DFT-r2SCAN gives La2MgBe2Si2O10 in P21/c a formation energy of -3.34 eV per atom.
DFT-r2SCAN gives Ni3SiH in Pm-3m a magnetic moment of 0.00 μB per atom.
HSEsol gives KSr3SiCl3 in Pm-3m a formation energy of -1.70 eV per atom.
DFT-r2SCAN gives Sr3Rh2O5Cl2 in I4/mmm a magnetic moment of 0.00 μB per atom.
a test of r2SCAN+U's magnetic order (no splitting calculated) predicts that Fe2AlO4 in Imma has a mean altermagnetic splitting in HSE06 of 0.000 eV.
DFT (LDA) predicts that SrRhH7 in P2/c has a volume of 8.8 Å³ per atom.
DFT-r2SCAN gives CoRuAs4 in C2/m a formation energy of -0.35 eV per atom.
r2SCAN+rVV10 predicts that Sn2(PO4)Cl in Ama2 has a formation energy of -1.89 eV per atom.
In experiments on Bi3SbO7 (P-1), the band gap is 2.71 eV (powder, UV-vis diffuse reflectance). DD-r2SCANH with spin-orbit coupling gives Bi3SbO7 in P-1 a calculated band gap of 3.84 eV.
DFT-HSE06 predicts that K2CS3 in C2/c has a calculated least direct gap of 2.78 eV.
DFT-r2SCAN predicts that α-CaAlF5 in C2/c has a formation energy of -4.03 eV per atom.
r2SCAN+rVV10 predicts that CuHgSCl in Pbam has a volume of 21.5 Å³ per atom.